Computed values

BiSbO4 (space group P2_1/c) by SevenNet-0 (machine-learned potential) (remark: without LO-TO splitting) -> highest phonon wavenumber at q = 0 (without LO–TO splitting) 729 1/cm; vs experiment: BiSbO4 (C2/c): highest zone-centre phonon = 783 cm⁻¹ (powder, Raman)
NiIn2 (space group Fm-3m) by PET-OMat-S (machine-learned potential) (remark: without LO-TO splitting) -> highest phonon wavenumber at q = 0 (without LO–TO splitting) 166 1/cm
TaMo3N4 (space group P-3m1) by PET-OMat-S (machine-learned potential) (remark: without LO-TO splitting) -> highest phonon wavenumber at q = 0 (without LO–TO splitting) 590 1/cm
ordered In0.5Al0.5P0.5Sb0.5 (space group Pmm2), -2% uniaxial deformation along [001] by GGA-PBEsol (remark: without LO-TO splitting) -> highest phonon wavenumber at q = 0 (without LO–TO splitting) 368 1/cm
Cs2AuPCl6 (space group P4/mmm) by PET-OMAD-S (machine-learned potential) (remark: without LO-TO splitting) -> highest phonon wavenumber at q = 0 (without LO–TO splitting) 280 1/cm
LaYAl2O6 (space group R32), +1.2% uniaxial deformation along [11-20] by r²SCAN (remark: without LO-TO splitting) -> highest phonon wavenumber at q = 0 (without LO–TO splitting) 759 1/cm
B2 MnPd (space group Pm-3m) by GGA-PBE (remark: not the ground state; without LO-TO splitting) -> highest phonon wavenumber at q = 0 (without LO–TO splitting) 196 1/cm
ordered InP0.4As0.6 (space group R3m) by SevenNet-0 (machine-learned potential) (remark: without LO-TO splitting) -> highest phonon wavenumber at q = 0 (without LO–TO splitting) 301 1/cm